NiCuF<sub>4</sub> (Cmmm)
functional: r²SCAN+U
net magnetic moment μ: 0.17 μ_B/atom

Cr5SnS8 (Cm)
functional: r2SCAN meta-GGA
net magnetic moment μ: 0.00 μ_B/atom

tetragonal FeLaAsO
functional: r2SCAN meta-GGA
net magnetic moment μ: 0.00 μ_B/atom

Gd<sub>4</sub>Se<sub>3</sub>S<sub>4</sub> (C2/m)
functional: r²SCAN+rVV10
net magnetic moment μ: 0.00 μ_B/atom

MnCuNaSe<sub>3</sub> (P2<sub>1</sub>/m)
functional: r2SCAN meta-GGA
net magnetic moment μ: 0.53 μ_B/atom

AcCe<sub>2</sub>K<sub>3</sub>Se<sub>6</sub> (C2/m)
functional: r²SCAN+rVV10
net magnetic moment μ: 0.00 μ_B/atom

Rb3TcCl7 (Cm)
functional: r²SCAN+rVV10
net magnetic moment μ: 0.00 μ_B/atom

CsK2(O2)3 (P6/mmm)
functional: r2SCAN meta-GGA
net magnetic moment μ: 0.00 μ_B/atom

CsLaCo2Br8 (R-3)
functional: r²SCAN+U+rVV10
net magnetic moment μ: 0.00 μ_B/atom

BiMg30MnO32 (P4/mmm)
functional: r²SCAN+U
net magnetic moment μ: 0.00 μ_B/atom

CsMnSe<sub>2</sub>O<sub>8</sub> (C2/m)
functional: r2SCAN meta-GGA
net magnetic moment μ: 0.00 μ_B/atom

IrFeNiO<sub>6</sub> (P-31c)
functional: r²SCAN+U
net magnetic moment μ: 0.55 μ_B/atom

SnPuRbSe<sub>3</sub> (P2<sub>1</sub>/m)
functional: r²SCAN+rVV10
net magnetic moment μ: 0.83 μ_B/atom

Ir<sub>3</sub>NpCa<sub>2</sub> (R-3m)
functional: r2SCAN meta-GGA
net magnetic moment μ: 0.48 μ_B/atom

Na<sub>2</sub>Cu<sub>3</sub>(SeO<sub>3</sub>)<sub>4</sub>·4H<sub>2</sub>O (P2<sub>1</sub>/c)
functional: r2SCAN meta-GGA
net magnetic moment μ: 0.00 μ_B/atom

Be<sub>3</sub>Co (I4/mmm)
functional: r2SCAN meta-GGA
net magnetic moment μ: 0.25 μ_B/atom

Ni<sub>6</sub>AgS<sub>8</sub> (R-3)
functional: r2SCAN meta-GGA
net magnetic moment μ: 0.16 μ_B/atom

CuAt<sub>2</sub>O<sub>6</sub> (P2<sub>1</sub>)
functional: r²SCAN+U
net magnetic moment μ: 0.00 μ_B/atom

Cr<sub>4</sub>Mo (I4/m)
functional: r2SCAN meta-GGA
net magnetic moment μ: 0.00 μ_B/atom

Co<sub>9</sub>Mn<sub>2</sub>Hf (R-3m)
functional: r2SCAN meta-GGA
net magnetic moment μ: 1.86 μ_B/atom

Mn<sub>2</sub>TlK<sub>3</sub>Br<sub>9</sub> (P-3m1)
functional: r²SCAN+U+rVV10
net magnetic moment μ: 0.00 μ_B/atom

Zn<sub>3</sub>Pd<sub>12</sub>Co (P4/mmm)
functional: r2SCAN meta-GGA
net magnetic moment μ: 0.21 μ_B/atom

Pt<sub>5</sub>NiTe<sub>12</sub> (C2/m)
functional: r²SCAN+rVV10
net magnetic moment μ: 0.00 μ_B/atom

MgV2I6 (C2/m)
functional: r²SCAN+U+rVV10
net magnetic moment μ: 0.00 μ_B/atom

LaCo2PN (Cmcm)
functional: r2SCAN meta-GGA
net magnetic moment μ: 0.00 μ_B/atom

TcNaRbO<sub>4</sub> (I-4)
functional: r2SCAN meta-GGA
net magnetic moment μ: 0.14 μ_B/atom

Fe5B2P (I4/mcm)
functional: r2SCAN meta-GGA
net magnetic moment μ: 1.39 μ_B/atom
experiment: net moment 1.07 μB/atom (with about 12% of the phosphorus replaced by boron, at 2 K, by magnetometry, on a single crystal)

ZnCuFe (I4mm)
functional: r2SCAN meta-GGA
net magnetic moment μ: 0.91 μ_B/atom

AlFeRu<sub>2</sub> (Fm-3m)
functional: r2SCAN meta-GGA
net magnetic moment μ: 0.00 μ_B/atom

NbK<sub>2</sub>Te<sub>3</sub>O<sub>12</sub> (R-3m)
functional: r2SCAN meta-GGA
net magnetic moment μ: 0.00 μ_B/atom

In<sub>2</sub>Ni<sub>3</sub>Ti<sub>2</sub> (R-3m)
functional: r2SCAN meta-GGA
net magnetic moment μ: 0.00 μ_B/atom

Fe<sub>2</sub>VY (P4/mmm)
functional: r2SCAN meta-GGA
net magnetic moment μ: 0.67 μ_B/atom